Simulation summary

| Compound | Symmetry | Case | Functional | Remark | Result | expt. |
|---|---|---|---|---|---|---|
| hexagonal B₃N₂P | P6̄m2 | - | rev-vdW-DF2 | - | lattice constant a 2.595 Å; lattice constant c 19.96 Å; density 2.608 g/cm³; mean distance to the nearest neighbour 1.643 Å | - |
| orthorhombic InOBr | Pmmn | +1.5% strain applied along the [010] axis | PBE+D3(BJ) | - | energy relative to the unstrained cell 1.205 meV/atom; uniaxial stress, positive in tension 1.226 GPa | - |
| rock-salt TiN | - | -3% strain applied along the [001] axis | GFN1-xTB (tight binding) | - | volume 9.1 Å³ per atom | unstrained TiN (Fm-3m): volume 9.51 Å³/atom (diffraction) |
| rhombohedral Si₂VMo₂N₅ | R3m | - | r2SCAN meta-GGA | - | density of states within about 0.2 eV of the Fermi level 0.408 states/eV per atom | - |
| SiAl2 | P-3m1 | - | SCAN | - | density of states within about 0.2 eV of the Fermi level 0.382 states/eV per atom; mean Fermi velocity 13.72 10⁵ m/s | - |
| trigonal Cd₆S₅Te | P3m1 | ε_biax = -2.25% in the (0001) plane | MACE-MPA-0 (machine-learned potential) | - | volume 27.2 Å³ per atom | - |
| InGa3Se3S | P3m1 | - | r2SCAN+rVV10 | - | bulk modulus 31 GPa | - |
| PtAgCuAl | Pmmm | - | GGA-PBE | - | density of states within about 0.2 eV of the Fermi level 0.376 states/eV per atom; mean Fermi velocity 6.931 10⁵ m/s | - |
| tetragonal PdNiZn₂ | P4/mmm | - | PET-OMat-S (machine-learned potential) | - | lowest optical phonon at the zone centre (negative if imaginary) 137.3 cm⁻¹ | - |
| 2H-SnS₂ | - | - | DFT-LDA | - | elastic constant C33 34.53 GPa; elastic constant C44 15.20 GPa; Poisson's ratio (Hill average) 0.246 | C33 39 GPa (2H (also labelled 1T), trigonal berndtite, single crystal, 295 K, rho*v_L^2 from time-domain Brillouin scattering velocity) |
| tetragonal PbTiO₃ | - | - | GGA-PBEsol | doubtful: it relaxed to a cell whose proportions differ from the given one's by over 8% | energy of formation -2.36 eV per atom | formation enthalpy -286.5 kcal/mol (distorted CaTiO3 type, 298 K) |
| trigonal InGa₄AlN₆ | P3m1 | - | mBJ | - | hole mass (harmonic mean over directions) 0.848 m_e | - |
| orthorhombic CoNi₃Si₈ | Pmmm | ε_biax = +1% in the (001) plane | vdW-DF2 | - | density of states within about 0.4 eV of the Fermi level 0.222 states/eV per atom | - |
| B1 MgSe | - | - | HSE06 hybrid DFT | - | theoretical band gap 2.61 eV | MgSe (zinc blende, F-43m): band gap 4.05 eV (300 K) |
| tetragonal InGa₂N₃ | I4̄m2 | +2% strain applied along the [001] axis | PBE+D3(BJ) | - | volume 13.1 Å³ per atom | - |
| SbScSe₂Te | - | 2D sheet | GGA-PBE | doubtful | ionization potential 4.77 eV | - |
| Cd2Zn2S3Se | P3m1 | - | GGA-PBEsol | - | mean electron mass 0.11 electron masses | - |
| Hg6SeS2Te3 | P31m | - | Stillinger-Weber (force field) | - | volume 29.6 Å³ per atom | - |
| tetragonal CSi₉ | I4̄m2 | - | MACE-MPA-0 (machine-learned potential) | - | elastic constant C44 66.53 GPa | - |
| FeCoNi2 | C2/m | - | MEAM (force field) | - | bulk modulus 209 GPa | - |
| KCu4In6 | P-6m2 | - | PET-OMAD-S (machine-learned potential) | - | lowest optical phonon at the zone centre (negative if imaginary) 46.72 cm⁻¹ | - |
| MnZnO3 | R32 | +3% biaxial strain in the (0001) plane, other dimensions held | GGA-PBEsol | - | net moment 0.00 μB per atom | - |
| Pb2Zn2Se3Te | Pm | on the lattice of Cd2Zn2Se3Te | GGA-PBEsol | doubtful: the gap is so narrow that the bands may be crossed or inverted | theoretical smallest direct gap 0.208 eV | - |
| NiTi | R-3m | - | MEAM (force field) | - | energy relative to the CsCl type structure 401.8 meV/atom | - |
| rhombohedral ordered Mg₀.₅Zn₀.₅Se | R3m | - | GGA-PBEsol | - | elastic Debye temperature 250.7 K | - |
| hexagonal TiAl | P6̄m2 | - | PET-OMat-S (machine-learned potential) | - | volume 16.6 Å³ per atom | - |
| hexagonal ordered W₀.₅Mo₀.₅Co₃ | P6̄m2 | ε_biax = +1% in the (0001) plane | r2SCAN meta-GGA | - | net moment 0.36 μB per atom | - |
| orthorhombic InGaAlSb₃ | Imm2 | - | MACE-MPA-0+D3(BJ) (machine-learned potential) | - | volume 30.6 Å³ per atom | - |
| Co2Pd | P-3m1 | - | LDA (VWN) | - | theoretical band gap 0.00 eV | - |
| trigonal HgAs₂O₆ | P3̄1m | ε_biax = +1.5% in the (0001) plane | HSE06@PBE | - | theoretical band gap 2.14 eV | - |
| monoclinic W₂TiRuO₈ | Pm | ε_biax = +1.5% in the (001) plane | r2SCAN meta-GGA | - | density of states within about 0.4 eV of the Fermi level 0.383 states/eV per atom | - |
| cubic ordered Mg₀.₅Zn₀.₅Sc₂O₄ | F4̄3m | - | r2SCAN meta-GGA | doubtful: it includes the strain energy of another functional's geometry | energy of formation -3.41 eV per atom | - |